## NaPd2In (Cmmm), no spin
r2SCAN meta-GGA results
calculated band gap: 0.00 eV

## Mo3SiP2 (P-6m2)
r2SCAN meta-GGA results
calculated band gap: 0.00 eV

## cubic perovskite strontium germanate
HSE06 hybrid DFT results
calculated band gap: 2.01 eV
observed: band gap = 2.7 eV (cubic perovskite)

## Pb2RaAs2 (R-3m)
r2SCAN+rVV10 results
calculated band gap: 0.07 eV

## Ca2LiSiN3 (C2/m)
DD-r2SCANH results
calculated band gap: 4.42 eV

## potassium calcium chloride (R3m)
HSE06 hybrid DFT results
calculated band gap: 6.11 eV

## PbFCl-type yttrium oxychloride
DD-r2SCANH with spin-orbit coupling results
calculated band gap: 7.64 eV

## Ti6OsGe (Pm-3)
r2SCAN meta-GGA results
calculated band gap: 0.00 eV

## RhSbSe (P213)
HSE06 hybrid DFT results
calculated band gap: 1.21 eV

## BeCoLaP2 (I-4m2)
r2SCAN meta-GGA results
calculated band gap: 0.00 eV

## Na3Li9As4 (Pm-3m)
HSE06 hybrid DFT results
calculated band gap: 1.48 eV

## Hg4Mg6Sr5P10 (C2/m)
r2SCAN meta-GGA results
calculated band gap: 1.12 eV